Relaxed structures from a DFT study of Cu on Hf's site in HfSiO4 (I41/amd)

They can include metastable forms and reference structures, such as a clean host or a free molecule. Learned potentials proposed many of the starting structures, and made any amorphous part.

A periodic cell (CuHf15O64Si16, charge -3), relaxed in r2SCAN with forces of up to 0.22 eV/Å left:
96
Lattice="6.5812 -6.5812 5.9708 6.5812 6.5812 5.9708 -6.5812 -6.5812 5.9708" pbc="T T T"
O -1.226 -1.646 2.669
O 1.226 -1.646 2.669
Si 0 -1.646 3.731
Hf 3.297 1.652 3.728
O 3.299 -2.862 4.137
O 3.299 -0.431 4.137
O 0 -2.873 4.793
O 0 -0.421 4.794
Hf -0.001 -4.946 5.22
Si 3.293 -1.646 5.238
O -4.494 -4.941 5.628
O -2.07 -4.931 5.648
O 2.071 -4.931 5.646
O 4.494 -4.941 5.628
O 2.071 1.638 5.646
O 4.495 1.649 5.627
O 2.017 -1.647 6.253
O 4.437 -1.646 6.354
Si -3.294 -4.934 6.717
Si 3.295 -4.934 6.717
Hf 0.001 -1.645 6.725
Cu 6.583 -1.634 6.711
Si 3.295 1.64 6.716
Hf 6.583 4.937 6.708
O 0.001 -6.145 7.145
O 6.582 -3.789 7.079
O 0.001 -3.723 7.113
O 6.581 0.5 7.078
O 6.581 -6.211 7.181
O 6.581 2.921 7.181
O -3.296 -6.158 7.786
O 3.296 -6.157 7.787
O -3.286 -3.733 7.805
O 3.286 -3.734 7.805
O 3.287 0.441 7.805
O 3.297 2.863 7.786
Hf -3.283 -8.228 8.212
Hf 3.282 -8.227 8.215
Si 0 -4.921 8.216
Si 6.582 -4.934 8.195
Hf 3.367 -1.646 8.177
Si 6.582 1.644 8.195
O -1.222 -8.227 8.574
O 1.222 -8.227 8.573
O -1.221 -1.647 8.619
O 1.221 -1.646 8.618
O 5.246 -1.647 8.858
O 7.919 -1.646 8.859
O -1.236 -4.88 9.259
O 1.237 -4.88 9.258
O 5.366 -4.929 9.296
O 7.797 -4.93 9.297
O 5.366 1.637 9.295
O 7.797 1.637 9.297
Si 0 -8.227 9.684
Hf 3.284 -4.929 9.704
Si 0 -1.645 9.702
Si 6.582 -1.647 9.718
Hf 3.282 1.635 9.704
Hf 9.881 1.636 9.699
O 3.284 -9.444 10.107
O 3.284 -7.012 10.108
O 3.234 -2.884 10.145
O 9.93 -2.884 10.145
O 3.236 -0.409 10.145
O 9.929 -0.41 10.145
O -0.001 -9.564 10.543
O 0.001 -6.89 10.543
O -0.001 -2.867 10.785
O 6.581 -2.869 10.83
O -0.001 -0.425 10.786
O 6.581 -0.424 10.83
Hf 0.001 -11.442 11.229
Si 3.289 -8.228 11.209
Hf 0.003 -5.012 11.228
Hf 6.58 -4.928 11.19
Si 3.275 -1.646 11.187
Si 9.888 -1.647 11.187
O 2.087 -4.933 11.599
O 4.511 -4.944 11.619
O 4.566 -8.229 12.223
O 2.145 -8.229 12.324
O 2.078 -1.646 12.29
O 4.499 -1.647 12.258
O 8.665 -1.647 12.259
O 11.085 -1.647 12.291
Si 3.287 -4.941 12.688
Hf 6.581 -1.648 12.687
O 6.582 -6.15 13.084
O 6.582 -3.729 13.116
O 3.294 -6.142 13.776
O 3.284 -3.717 13.757
Hf 3.214 -8.229 14.145
Si 6.581 -4.953 14.188
O 5.345 -4.994 15.23
O 7.819 -4.993 15.229

A periodic cell (CuHf15O64Si16, charge -1, atomic moments summing to 1.9 μB), relaxed in r2SCAN with forces of up to 0.22 eV/Å left:
96
Lattice="6.5812 -6.5812 5.9708 6.5812 6.5812 5.9708 -6.5812 -6.5812 5.9708" pbc="T T T"
O -1.214 -1.646 2.666
O 1.215 -1.646 2.667
Si 0 -1.646 3.747
Hf 3.29 1.653 3.731
O 3.317 -2.861 4.14
O 3.318 -0.431 4.142
O 0 -2.866 4.818
O 0 -0.427 4.819
Hf 0 -4.953 5.223
Si 3.338 -1.647 5.232
O -4.502 -4.933 5.64
O -2.073 -4.931 5.641
O 2.074 -4.931 5.639
O 4.503 -4.933 5.639
O 2.074 1.638 5.639
O 4.503 1.641 5.639
O 2.103 -1.647 6.292
O 4.56 -1.648 6.313
Cu 6.581 -1.649 6.352
Si -3.29 -4.933 6.721
Si 3.291 -4.933 6.72
Hf 0 -1.645 6.737
Si 3.29 1.64 6.72
Hf 6.583 4.937 6.731
O 0 -6.154 7.14
O 6.581 -6.138 7.149
O 0 -3.722 7.135
O 6.581 -3.701 7.067
O 6.581 0.414 7.067
O 6.581 2.85 7.15
O -3.294 -6.156 7.793
O 3.294 -6.155 7.794
O -3.283 -3.726 7.806
O 3.283 -3.727 7.806
O 3.285 0.433 7.806
O 3.295 2.862 7.794
Hf -3.301 -8.227 8.206
Hf 3.301 -8.227 8.208
Si 0 -4.935 8.215
Si 6.582 -4.872 8.191
Hf 3.356 -1.647 8.22
Si 6.582 1.583 8.192
O -1.225 -8.227 8.582
O 1.225 -8.227 8.582
O -1.219 -1.647 8.619
O 1.219 -1.647 8.618
O 5.268 -1.647 8.799
O 7.895 -1.646 8.801
O -1.215 -4.944 9.295
O 1.215 -4.944 9.295
O 5.368 -4.907 9.285
O 7.795 -4.906 9.286
O 5.368 1.616 9.286
O 7.795 1.616 9.287
Si 0 -8.226 9.629
Hf 3.291 -4.928 9.705
Si 0 -1.647 9.698
Si 6.581 -1.647 9.697
Hf 3.289 1.635 9.706
Hf 9.873 1.635 9.703
O 3.265 -9.443 10.111
O 3.264 -7.012 10.112
O 3.23 -2.877 10.141
O 9.934 -2.877 10.141
O 3.231 -0.415 10.141
O 9.933 -0.416 10.141
O 0 -9.456 10.688
O 0 -6.999 10.69
O 0 -2.859 10.793
O 6.581 -2.862 10.814
O 0 -0.434 10.793
O 6.581 -0.43 10.813
Hf 0.001 -11.528 11.226
Si 3.244 -8.228 11.202
Hf 0.002 -4.928 11.227
Hf 6.581 -4.921 11.192
Si 3.268 -1.646 11.195
Si 9.896 -1.646 11.195
O 2.079 -4.94 11.61
O 4.508 -4.943 11.611
O 2.021 -8.229 12.283
O 4.479 -8.228 12.262
O 2.065 -1.647 12.295
O 4.491 -1.646 12.264
O 8.672 -1.647 12.264
O 11.098 -1.647 12.296
Hf 6.581 -1.647 12.644
Si 3.291 -4.942 12.691
O 6.582 -6.151 13.105
O 6.582 -3.719 13.112
O 3.297 -6.149 13.776
O 3.287 -3.719 13.765
Hf 3.225 -8.228 14.188
Si 6.581 -4.939 14.186
O 5.367 -4.931 15.266
O 7.796 -4.931 15.266

A periodic cell (CuHf15O64Si16, charge +1, atomic moments summing to 1.9 μB), relaxed in r2SCAN with forces of up to 0.19 eV/Å left:
96
Lattice="6.5812 -6.5812 5.9708 6.5812 6.5812 5.9708 -6.5812 -6.5812 5.9708" pbc="T T T"
O -1.201 -1.671 2.647
O 1.231 -1.647 2.682
Si -0.004 -1.653 3.738
Hf 3.286 1.622 3.745
O 3.347 -2.851 4.148
O 3.314 -0.433 4.168
O -0.037 -2.85 4.846
O -0.045 -0.45 4.832
Hf -0.01 -4.936 5.225
Si 3.359 -1.651 5.247
O -4.512 -4.912 5.647
O 2.065 -4.883 5.629
O 4.497 -4.937 5.622
O 2.082 1.636 5.646
O 4.519 1.629 5.632
O -2.081 -4.914 5.651
O 2.097 -1.661 6.298
O 4.54 -1.622 6.368
Si -3.3 -4.912 6.732
Si 3.288 -4.913 6.703
Hf 0.064 -1.656 6.702
Si 3.306 1.634 6.72
Hf 6.618 4.952 6.739
O 0.041 -6.146 7.118
O 6.581 -3.664 7.119
Cu 6.408 -1.668 7.109
O 6.513 0.393 7.094
O 6.594 2.836 7.13
O 6.582 -6.122 7.153
O -0.044 -3.71 7.157
O -3.287 -6.139 7.809
O 3.288 -6.14 7.761
O -3.32 -3.701 7.83
O 3.3 -3.706 7.799
O 3.293 0.424 7.806
O 3.324 2.856 7.791
Hf -3.269 -8.216 8.23
Hf 3.324 -8.222 8.158
Si 0.012 -4.948 8.216
Si 6.587 -4.883 8.212
Hf 3.285 -1.633 8.22
Si 6.562 1.598 8.204
O 1.252 -8.329 8.53
O 1.233 -1.653 8.612
O 7.826 -1.654 8.598
O -1.176 -1.644 8.603
O -1.176 -8.089 8.662
O 5.356 -1.662 8.753
O -1.176 -5.036 9.336
O 1.231 -4.904 9.289
O 5.374 -4.89 9.3
O 7.798 -4.928 9.306
O 5.356 1.63 9.302
O 7.782 1.628 9.287
Si 0.074 -8.4 9.631
Hf 3.306 -4.897 9.686
Si 6.655 -1.654 9.744
Si 0.034 -1.649 9.708
Hf 3.269 1.646 9.709
Hf 9.87 1.662 9.699
O 3.313 -6.969 10.014
O 3.172 -9.421 10.095
O 9.933 -2.864 10.144
O 3.3 -2.844 10.129
O 3.301 -0.421 10.132
O 9.895 -0.433 10.139
O -0.091 -9.624 10.581
O 0.556 -7.139 10.72
O 0.014 -2.871 10.785
O 6.653 -2.867 10.809
O 0.023 -0.455 10.803
O 6.643 -0.429 10.794
Si 3.084 -8.146 11.069
Hf -0.012 -11.525 11.193
Hf 0.025 -4.891 11.224
Hf 6.578 -4.946 11.205
Si 3.313 -1.633 11.216
Si 9.916 -1.646 11.22
O 4.507 -4.955 11.618
O 2.083 -4.928 11.609
O 1.459 -7.834 11.694
O 4.058 -8.218 12.334
O 2.099 -1.643 12.299
O 4.536 -1.641 12.289
O 8.687 -1.647 12.261
O 11.131 -1.642 12.284
Si 3.291 -4.944 12.701
Hf 6.61 -1.648 12.686
O 6.582 -6.186 13.076
O 6.546 -3.74 13.124
O 3.22 -6.167 13.779
O 3.314 -3.719 13.778
Si 6.567 -4.983 14.18
Hf 3.369 -8.217 14.309
O 5.334 -5.067 15.228
O 7.799 -5.013 15.237

A periodic cell (CuHf15O64Si16, charge -2, atomic moments summing to 1 μB), relaxed in r2SCAN with forces of up to 0.24 eV/Å left:
96
Lattice="6.5812 -6.5812 5.9708 6.5812 6.5812 5.9708 -6.5812 -6.5812 5.9708" pbc="T T T"
O -1.223 -1.647 2.665
O 1.223 -1.647 2.666
Si 0 -1.646 3.732
Hf 3.296 1.651 3.729
O 3.328 -2.86 4.149
O 3.329 -0.433 4.15
O 0 -2.866 4.804
O 0 -0.427 4.805
Hf 0 -4.948 5.22
Si 3.353 -1.646 5.249
O -4.499 -4.94 5.632
O -2.073 -4.931 5.642
O 2.074 -4.932 5.64
O 4.5 -4.941 5.631
O 2.075 1.639 5.64
O 4.5 1.648 5.631
O 2.089 -1.647 6.283
O 4.543 -1.646 6.353
Si -3.295 -4.934 6.718
Si 3.295 -4.934 6.717
Hf 0 -1.645 6.719
Cu 6.582 -1.644 6.651
Si 3.295 1.641 6.717
Hf 6.583 4.937 6.716
O 0 -6.143 7.141
O 0.001 -3.717 7.114
O 6.581 -3.715 7.076
O 6.581 0.424 7.076
O 6.581 -6.158 7.156
O 6.581 2.866 7.156
O -3.295 -6.156 7.793
O 3.295 -6.155 7.793
O -3.292 -3.727 7.801
O 3.293 -3.728 7.802
O 3.293 0.435 7.801
O 3.296 2.862 7.793
Hf -3.281 -8.228 8.212
Hf 3.281 -8.227 8.214
Si 0 -4.919 8.211
Si 6.582 -4.89 8.186
Hf 3.354 -1.647 8.203
Si 6.582 1.598 8.186
O -1.22 -8.227 8.571
O 1.22 -8.227 8.57
O -1.217 -1.647 8.613
O 1.217 -1.646 8.613
O 5.27 -1.646 8.823
O 7.893 -1.646 8.824
O -1.229 -4.889 9.267
O 1.23 -4.888 9.266
O 5.367 -4.91 9.287
O 7.795 -4.91 9.288
O 5.367 1.618 9.287
O 7.795 1.618 9.288
Si 0 -8.228 9.67
Hf 3.285 -4.93 9.704
Si 0 -1.646 9.7
Si 6.581 -1.646 9.726
Hf 3.283 1.637 9.704
Hf 9.88 1.637 9.7
O 3.254 -9.441 10.12
O 3.254 -7.014 10.12
O 3.237 -2.875 10.138
O 9.927 -2.875 10.137
O 3.237 -0.417 10.138
O 9.927 -0.418 10.138
O 0 -9.529 10.593
O 0 -6.926 10.593
O -0.001 -2.863 10.787
O 6.581 -2.867 10.83
O 0 -0.43 10.788
O 6.582 -0.426 10.83
Hf 0.002 -11.463 11.206
Si 3.229 -8.227 11.22
Hf 0.002 -4.992 11.206
Hf 6.581 -4.926 11.191
Si 3.271 -1.646 11.194
Si 9.892 -1.646 11.194
O 2.082 -4.933 11.603
O 4.508 -4.942 11.612
O 2.039 -8.228 12.323
O 4.494 -8.228 12.253
O 2.07 -1.646 12.292
O 4.496 -1.646 12.261
O 8.667 -1.646 12.261
O 11.093 -1.647 12.292
Si 3.287 -4.94 12.688
Hf 6.581 -1.647 12.682
O 6.582 -6.156 13.084
O 6.582 -3.731 13.113
O 3.288 -6.147 13.772
O 3.286 -3.719 13.764
Hf 3.227 -8.227 14.17
Si 6.581 -4.955 14.182
O 5.353 -4.986 15.238
O 7.811 -4.986 15.237

A periodic cell (CuHf15O64Si16, atomic moments summing to 2.8 μB), relaxed in r2SCAN with forces of up to 0.35 eV/Å left:
96
Lattice="6.5812 -6.5812 5.9708 6.5812 6.5812 5.9708 -6.5812 -6.5812 5.9708" pbc="T T T"
O -1.217 -1.647 2.663
O 1.217 -1.647 2.664
Si 0 -1.648 3.74
Hf 3.29 1.641 3.728
O 3.323 -2.86 4.145
O 3.323 -0.432 4.148
O 0 -2.864 4.817
O 0 -0.431 4.816
Hf 0 -4.935 5.224
Si 3.345 -1.648 5.235
O -4.503 -4.939 5.64
O -2.072 -4.934 5.64
O 2.073 -4.934 5.639
O 4.503 -4.939 5.639
O 2.074 1.642 5.637
O 4.503 1.648 5.64
Cu 6.581 -1.654 6.336
O 2.108 -1.647 6.297
O 4.564 -1.645 6.327
Si -3.29 -4.935 6.72
Si 3.29 -4.935 6.72
Hf 0 -1.646 6.72
Si 3.288 1.643 6.72
Hf 6.583 4.938 6.735
O 0 -6.149 7.14
O 6.581 -6.137 7.146
O 0 -3.717 7.136
O 6.581 -3.694 7.075
O 6.581 0.4 7.082
O 6.581 2.845 7.145
O -3.292 -6.157 7.796
O 3.292 -6.156 7.796
O -3.282 -3.723 7.803
O 3.283 -3.725 7.804
O 3.283 0.432 7.802
O 3.292 2.863 7.796
Hf -3.302 -8.229 8.21
Hf 3.302 -8.228 8.212
Si 0 -4.931 8.217
Si 6.582 -4.876 8.192
Hf 3.306 -1.645 8.203
Si 6.582 1.588 8.196
O -1.224 -8.225 8.583
O 1.224 -8.225 8.583
O -1.213 -1.648 8.618
O 1.213 -1.648 8.618
O 5.277 -1.652 8.805
O 7.887 -1.652 8.806
O -1.216 -4.936 9.296
O 1.216 -4.936 9.296
O 5.368 -4.904 9.285
O 7.795 -4.904 9.286
O 5.366 1.612 9.285
O 7.797 1.612 9.286
Si 0 -8.225 9.632
Hf 3.291 -4.939 9.703
Si 0.001 -1.646 9.705
Si 6.582 -1.643 9.728
Hf 3.287 1.644 9.707
Hf 9.875 1.644 9.703
O 3.259 -9.442 10.116
O 3.259 -7.013 10.118
O 3.252 -2.869 10.127
O 9.912 -2.869 10.128
O 3.248 -0.422 10.126
O 9.917 -0.423 10.126
O 0 -9.458 10.69
O 0 -6.996 10.693
O 0 -2.859 10.794
O 6.581 -2.868 10.811
O 0 -0.435 10.795
O 6.582 -0.425 10.817
Hf 0.001 -11.528 11.223
Si 3.237 -8.229 11.205
Hf 0.002 -4.927 11.222
Hf 6.581 -4.945 11.195
Si 3.274 -1.643 11.195
Si 9.89 -1.643 11.196
O 2.078 -4.934 11.612
O 4.509 -4.939 11.609
O 2.017 -8.226 12.297
O 4.474 -8.228 12.267
O 2.068 -1.648 12.287
O 4.501 -1.647 12.258
O 8.662 -1.647 12.259
O 11.095 -1.648 12.288
Si 3.293 -4.938 12.692
Hf 6.581 -1.643 12.669
O 6.582 -6.156 13.106
O 6.582 -3.723 13.106
O 3.299 -6.15 13.773
O 3.29 -3.718 13.767
Hf 3.276 -8.226 14.172
Si 6.581 -4.94 14.186
O 5.367 -4.935 15.266
O 7.797 -4.935 15.265

A periodic cell (CuHf41O168Si42, charge -3), relaxed in r2SCAN with forces of up to 0.12 eV/Å left:
252
Lattice="-13.1625 0 5.9708 -6.5812 -13.1625 0 3.2906 3.2906 14.927" pbc="T T T"
O -4.426 -8.227 0.384
Si -3.287 -4.932 0.748
O -6.581 -10.38 1.108
O -6.58 -12.808 1.225
O -9.866 -12.743 1.821
O -3.268 -6.129 1.844
O -3.296 -3.71 1.824
Si -6.582 -11.52 2.227
Si -6.582 -4.93 2.229
Hf -3.29 -1.644 2.244
O -1.223 -1.67 2.663
O -5.357 -1.619 2.663
O -7.919 -8.228 2.881
O -5.242 -8.226 2.883
O -11.953 -11.536 3.318
O -7.794 -11.516 3.333
O -7.795 -4.934 3.333
O -5.369 -4.936 3.335
Hf -9.87 -11.503 3.73
Si -6.581 -8.227 3.737
Hf -9.871 -4.951 3.732
Hf -3.295 -4.949 3.733
Si -6.58 -1.638 3.731
O -9.872 -2.864 4.144
O -3.284 -0.428 4.15
O -9.936 -9.471 4.185
O -9.935 -6.984 4.186
O -3.227 -6.981 4.189
O -3.293 -2.864 4.152
O -13.127 -9.446 4.801
O -13.127 -7.002 4.802
O -6.579 -2.854 4.811
O -6.583 -0.427 4.82
O -0.002 -0.436 4.812
O -6.58 -9.443 4.859
O -6.581 -7.01 4.859
Hf -13.161 -11.51 5.221
Hf -6.583 -11.501 5.216
Si -9.889 -8.228 5.221
Hf -6.583 -4.952 5.217
Hf -13.16 -4.933 5.222
Si -9.871 -1.65 5.224
Si -3.289 -1.645 5.226
O -17.646 -11.538 5.621
O -15.224 -11.515 5.644
O -11.095 -11.538 5.647
O -8.655 -11.521 5.646
O -11.094 -4.914 5.649
O -8.656 -4.931 5.647
O -4.507 -4.93 5.648
O -2.065 -4.916 5.654
O -15.163 -8.226 6.238
O -11.088 -8.227 6.33
O -8.669 -8.227 6.306
O -4.495 -8.226 6.309
O -11.082 -1.657 6.308
O -8.654 -1.65 6.304
O -4.505 -1.644 6.307
O -2.073 -1.648 6.308
Si -16.449 -11.52 6.717
Si -9.875 -11.521 6.716
Hf -13.169 -8.225 6.723
Hf -6.585 -8.227 6.702
Si -9.875 -4.931 6.72
Si -3.289 -4.931 6.723
Hf -13.164 -1.638 6.709
Hf -6.582 -1.646 6.711
O -13.153 -10.306 7.13
O -6.584 -10.303 7.146
O -6.587 -6.151 7.143
O -13.155 -6.149 7.132
O -13.164 -3.72 7.129
O -6.586 -3.715 7.131
O -6.583 0.422 7.137
O 0.001 0.424 7.135
O -16.432 -10.324 7.815
O -9.874 -10.307 7.8
O -3.289 -6.151 7.797
O -9.875 -6.148 7.801
O -9.867 -3.719 7.806
O -3.293 -3.713 7.799
O -9.873 0.417 7.79
O -3.29 0.426 7.796
Si -13.163 -11.52 8.21
Hf -16.533 -8.226 8.172
Hf -9.882 -8.228 8.2
Hf -3.293 -8.227 8.209
Si -13.162 -4.932 8.209
Si -6.586 -4.931 8.211
Hf -9.877 -1.643 8.212
Hf -3.291 -1.646 8.221
Si -0.001 1.64 8.213
O -14.385 -8.228 8.606
O -11.946 -8.228 8.644
O -7.808 -8.226 8.62
O -5.369 -8.23 8.623
O -11.938 -1.671 8.636
O -7.801 -1.65 8.619
O -5.369 -1.644 8.621
O -1.212 -1.643 8.62
O -18.531 -11.518 9.303
O -14.373 -11.526 9.293
O -11.945 -11.516 9.289
O -14.371 -4.924 9.297
O -11.944 -4.936 9.289
O -7.802 -4.931 9.29
O -5.366 -4.93 9.279
O -1.219 1.635 9.29
O 1.216 1.644 9.291
Hf -16.458 -11.501 9.702
Si -13.187 -8.229 9.696
Si -6.59 -8.23 9.696
Hf -9.869 -4.936 9.71
Hf -3.287 -4.936 9.719
Si -13.163 -1.651 9.702
Si -6.586 -1.644 9.7
Si 0.005 -1.642 9.701
Hf -3.292 1.642 9.704
O -9.87 -9.447 10.116
O -9.872 -7.011 10.116
O -3.293 -7.024 10.11
O -9.867 -2.862 10.122
O -3.29 -2.846 10.113
O -9.868 -0.429 10.113
O -3.293 -0.423 10.098
O -16.39 -9.47 10.159
O -6.604 -9.453 10.768
O -13.175 -9.445 10.784
O -13.175 -7.012 10.782
O -6.588 -7.012 10.771
O -13.16 -2.863 10.789
O -6.587 -2.861 10.774
O -6.597 -0.423 10.771
O 0.019 -0.42 10.769
Si -16.439 -8.226 11.194
Si -9.872 -8.229 11.193
Si -3.291 -8.241 11.197
Hf -13.165 -4.936 11.192
Hf -6.565 -4.936 11.204
Si -9.867 -1.641 11.196
Si -3.29 -1.63 11.201
Hf -6.587 1.641 11.195
Hf -0.001 1.643 11.201
O -17.671 -11.526 11.615
O -15.232 -11.535 11.619
O -11.093 -4.938 11.602
O -8.664 -4.938 11.61
O -4.505 -4.936 11.561
O -2.071 -4.936 11.559
O -4.509 1.637 11.608
O -2.08 1.634 11.607
O 2.077 1.66 11.608
O -4.536 -8.291 12.231
O -4.534 -1.581 12.234
O -2.046 -1.579 12.234
O -15.231 -8.226 12.295
O -11.094 -8.232 12.264
O -8.657 -8.226 12.273
O -11.088 -1.639 12.27
O -8.655 -1.643 12.277
Hf -13.165 -8.228 12.686
Hf -6.569 -8.222 12.686
Si -9.88 -4.939 12.689
Si -3.287 -4.935 12.681
Hf -6.566 -1.65 12.689
Hf -0.013 -1.651 12.689
Hf -13.159 -1.641 12.683
Si -9.872 1.638 12.688
Si -3.294 1.625 12.695
O -13.163 -10.3 13.101
O -6.596 -10.305 13.095
O -13.157 -6.151 13.097
O -6.581 -6.149 13.085
O -13.152 -3.717 13.1
O -6.581 -3.723 13.086
O -6.593 0.434 13.097
O 0.013 0.434 13.096
O -3.289 -6.274 13.536
O -3.289 -3.596 13.536
O -16.453 -10.307 13.764
O -9.876 -10.298 13.752
O -9.902 -6.162 13.756
O -9.901 -3.713 13.755
O -9.876 0.424 13.771
O -3.293 0.425 13.784
Hf -9.871 -8.229 14.176
Hf -3.29 -8.144 14.218
Si -13.156 -4.935 14.179
Si -6.587 -4.936 14.191
Hf -9.869 -1.651 14.181
Hf -3.29 -1.725 14.218
Si -6.585 1.645 14.181
Si -0.001 1.646 14.181
O -14.375 -8.229 14.595
O -11.948 -8.228 14.585
O -7.809 -8.225 14.598
O -5.388 -8.247 14.574
O -11.946 -1.642 14.586
O -7.809 -1.646 14.601
O -5.388 -1.624 14.577
O -1.193 -1.623 14.578
O -14.38 -4.935 15.241
O -7.875 -4.936 15.191
O -11.948 -4.937 15.262
O -5.447 -4.937 15.31
O -7.803 1.646 15.258
O 1.212 1.639 15.261
O -5.371 1.651 15.26
O -1.216 1.653 15.26
Si -13.158 -8.229 15.673
Si -6.584 -8.23 15.672
Hf -9.868 -4.937 15.687
Cu -3.289 -4.924 15.667
Si -6.584 -1.641 15.674
Hf -9.872 1.648 15.675
Hf -3.292 1.638 15.664
O -3.29 -2.779 16.036
O -16.454 -9.448 16.066
O -9.878 -9.441 16.079
O -9.883 -7.016 16.084
O -9.882 -2.851 16.083
O -9.878 -0.423 16.089
O -3.29 -0.355 16.152
O -13.146 -9.45 16.743
O -13.156 -7.011 16.745
O -13.158 -2.86 16.744
O -6.58 -0.415 16.746
O -6.604 -7.032 16.768
O -6.603 -2.838 16.77
Hf -6.501 -4.936 17.128
Si -9.877 -8.231 17.165
Hf -13.168 -4.936 17.173
Si -9.877 -1.64 17.168
Hf -6.577 1.647 17.171
O -11.081 -4.934 17.592
O -8.647 -4.935 17.554
O -8.656 1.656 17.579
O -4.511 1.668 17.588
O -15.211 -8.29 18.204
O -11.091 -8.228 18.247
O -11.092 -1.645 18.247
O -8.66 -1.627 18.245
Hf -13.177 -8.223 18.66
Si -9.843 -4.932 18.651
Si -9.871 1.667 18.667
O -13.163 -6.15 19.058
O -13.165 -3.723 19.058
O -6.573 2.856 19.073
O -9.874 0.431 19.727
O -9.871 2.867 19.756
Si -13.157 -4.936 20.162
O -11.935 -1.647 20.571
